First-principles data

Compound & Symmetry & Case & observed & Functional & Remark & Result \\
\hline
GeSi₂N₄ & Pm & +0.75% (100) biaxial strain & - & DFT (PBE) & - & theoretical band gap 3.37 eV \\
MoSn2S6 & C2/m & +2% uniaxial strain along [100], other dimensions held & - & optB88-vdW & - & density of states within about 0.2 eV of the Fermi level 0.465 states/eV per atom; spin polarisation near the Fermi level 34.95 %; largest spin moment on one atom 0.465 μB \\
ferroelectric orthorhombic zirconium(IV) oxide & - & +2% biaxial (100) strain at constant perpendicular cell length & unstrained ZrO2 (phase not stated): static permittivity = 25 & DFT (PBEsol) & - & static permittivity 30.3 \\
LiCuF₂ & P4/mmm & - & - & optB88-vdW & doubtful: it relaxed to a cell whose proportions differ from the given one's by over 8% & density of states within about 0.2 eV of the Fermi level 0.234 states/eV per atom; mean Fermi velocity 1.952 10⁵ m/s \\
ordered In₀.₂₅Al₀.₇₅N & Cm & ε_[010] = -3%, uniaxial & - & r2SCAN meta-GGA & - & theoretical smallest direct gap 2.610 eV \\
LiAl₃ & P6₃/mmc & - & - & PET-OMat-S (machine-learned potential) & - & volume 16.3 Å³/atom \\
ordered Si₀.₅Ge₀.₅ & R-3m & - & Si0.5Ge0.5 (diamond-type random alloy, Fd-3m): highest zone-centre phonon = 490 cm⁻¹ (film, 300 K, Raman scattering) & LAK & without LO-TO splitting & top optical phonon 486 cm-1 \\
HfMoCN & P3m1 & - & - & MACE-MPA-0 (machine-learned potential) & - & shear modulus (Hill average) 112.1 GPa; Young's modulus (Hill average) 292.5 GPa; elastic constant C11 398.1 GPa; elastic constant C12 149.8 GPa; elastic constant C13 158.1 GPa; elastic constant C33 531.6 GPa \\